Calculated properties

Within PET-OMAD-S+D3(BJ) (machine-learned potential), ZrHfGe2O8 (space group Pmmm) ((001)-plane biaxial strain: -1%) is found to have an E(ε) − E(0) of 4.025 meV atom⁻¹ and an average in-plane stress (tensile positive) of -6.013 GPa.

2H-BaMnO3 (space group P63/mmc) (spins alternating (0001) planes) was studied in PBEsol, where its highest spin magnetic moment among all atomic sites equals 2.389 μ_B and its ΔE vs. FM start equals -282.7 meV per Mn atom. In the lab, BaMnO3 (P63/mmc) shows an ordered moment of 1.31 μB (for Mn, 1.7 K, neutron powder diffraction).

Within PBE+U, YCrF7 (space group P21) is found to have a magnetic moment per atom of 0.22 μB/atom.

Al3Ga5As4Sb4 (space group Cm) (+2% uniaxial strain parallel to [100]) was studied in SevenNet-l3i5 (machine-learned potential), where its cell volume per atom equals 27.0 Å^3/atom.

Within PBE, a 2D sheet of MoO3 is found to have an electron affinity of 6.53 eV.

Within r2SCAN, SnRb2O2 (space group P212121) (remark: without LO-TO splitting) is found to have a highest optical phonon frequency at Γ of 620 cm^-1.

Within GW (G0W0@PBE), rutile (TiO2) (+2% uniaxial strain parallel to [001]) is found to have a calculated minimum vertical band gap of 3.140 eV. Experimentally, unstrained TiO2 (rutile, P42/mnm) has a smallest direct gap of 3.2 eV.

Within PBE+D3(BJ), Zn2CdTe3 (space group Cm) (Cm chemical order, 39% hetero-pairs) (remark: doubtful: it includes the strain energy of another functional's geometry) is found to have a formation energy per atom of -0.34 eV/atom.

CoWSi4 (space group P4/mmm) was studied in SevenNet-l3i5 (machine-learned potential), where its formation energy per atom equals -0.28 eV/atom.

HfMo3S8 (space group P-6m2) was studied in r²SCAN+D3(BJ), where its volumetric mass density equals 5.321 g cm⁻³, its mean NN distance equals 2.436 angstrom, its unit-cell parameter a equals 3.256 angstrom, its unit cell dimension c equals 24.57 angstrom and its average nearest-neighbor distance at the 6-coordinate Hf site equals 2.481 angstrom.

GaAlIn6S8 (space group Amm2) was studied in PBE, where its hole conductivity effective mass (directional harmonic mean) equals 0.651 m₀.

Within RPBE, CoMo (space group Pm-3m) is found to have a D(E) averaged from about 0.2 eV below to about 0.2 eV above EF of 1.219 states/eV per atom, an average band velocity magnitude at EF of 3.734 10⁵ m/s, a DOS spin polarization near EF of -3.96 %, a highest spin magnetic moment among all atomic sites of 1.636 μ_B and an E − E(P4/mmm) of 122.2 meV atom⁻¹.

Within PBE, Ti3Sc4O12 (space group R-3) is found to have a volumetric mass density of 4.135 g cm⁻³, a mean NN distance of 2.001 angstrom, a unit-cell parameter a of 5.217 angstrom, a unit cell dimension c of 26.34 angstrom and an average distance from the Sc site to its first coordination shell of 2.325 angstrom.

Within rigid-ion Morse (force field), andalusite (Al2SiO5) (biaxially strained by -2.25% in the (001) plane, cell otherwise fixed) is found to have an E(ε) − E(0) of 11.64 meV atom⁻¹ and an average in-plane stress (tensile positive) of -8.342 GPa.

trigonal Se (biaxially strained by +1% in the (0001) plane, cell otherwise fixed) was studied in PBE+D3(BJ), where its softest optical mode frequency at q = 0 (negative if unstable) equals 121.0 cm^-1.

Within HSE06@PBE, a 2D sheet of Ge2Bi3SbTe8 (strained -1.5% along both in-plane axes) is found to have an ionization energy of 5.01 eV.

IrMo (space group P-6m2) was studied in r2SCAN, where its formation energy per atom equals -0.20 eV/atom.

Within LDA, SnGe6Pb (space group P3m1) is found to have a D(E) averaged from about 0.2 eV below to about 0.2 eV above EF of 0.127 states/eV per atom.

Within PBEsol, SrS2 (space group I4/mcm) is found to have a unit-cell parameter a of 6.035 angstrom, a unit cell dimension c of 7.614 angstrom, a volumetric mass density of 3.635 g cm⁻³ and a mean NN distance of 2.424 angstrom. In experiments on SrS2 (I4/mcm), a = 6.095, c = 7.616 Å (cell quoted from ICSD entry 642).

NbS2 (space group P-3m1) was studied in LDA, where its bulk modulus K equals 58 GPa. As measured, NbS2 (phase not stated) has a bulk modulus of 57 GPa.

Within PBE, ZnHgSe2 (space group R3m) ((11-20)-plane biaxial strain: +2.4%) is found to have an E(ε) − E(0) of 7.452 meV atom⁻¹ and an average in-plane stress (tensile positive) of 1.978 GPa.

Within LDA, RuVO4 (space group Cmmm) (-1% biaxial strain in the (001) plane) is found to have a D(E) averaged from about 0.2 eV below to about 0.2 eV above EF of 0.607 states/eV per atom.

tetragonal perovskite TiPbO3 was studied in r2SCAN (remark: doubtful), where its electron effective mass m* equals 1.02 m₀.

Ti6SeS5 (space group P-6m2) was studied in PET-OMat-S (machine-learned potential), where its softest optical mode frequency at q = 0 (negative if unstable) equals 89.17 cm^-1.

Within PBEsol, rock-salt BiSc is found to have a D(E) averaged from about 0.2 eV below to about 0.2 eV above EF of 0.202 states/eV per atom and an average band velocity magnitude at EF of 6.117 10⁵ m/s.

Within PET-MAD-S 1.6 (machine-learned potential), TaSi5C6 (space group P3m1) is found to have a bulk modulus K of 206 GPa.

Within SevenNet-0 (machine-learned potential), TiHfSr2O6 (space group P4/m) (-1% uniaxial strain parallel to [001]) is found to have a cell volume per atom of 13.1 Å^3/atom.

SnSi3O8 (space group Cmmm) was studied in MACE-MPA-0 (machine-learned potential), where its cell volume per atom equals 9.1 Å^3/atom.

Hf3Ni2Si3 (space group Cmcm) was studied in PW91 (remark: doubtful: it includes the strain energy of another functional's geometry), where its formation energy per atom equals -0.85 eV/atom.

PbSnCs2I6 (space group P4/m) was studied in PET-OMAD-S (machine-learned potential) (remark: without LO-TO splitting), where its highest optical phonon frequency at Γ equals 109 cm^-1.

CoMnSb2As2 (space group Pm) was studied in MACE-MPA-0 (machine-learned potential), where its formation energy per atom equals -0.15 eV/atom.

SnSi7 (space group I-42m) was studied in GW (G0W0@PBE), where its calculated band gap equals 0.92 eV.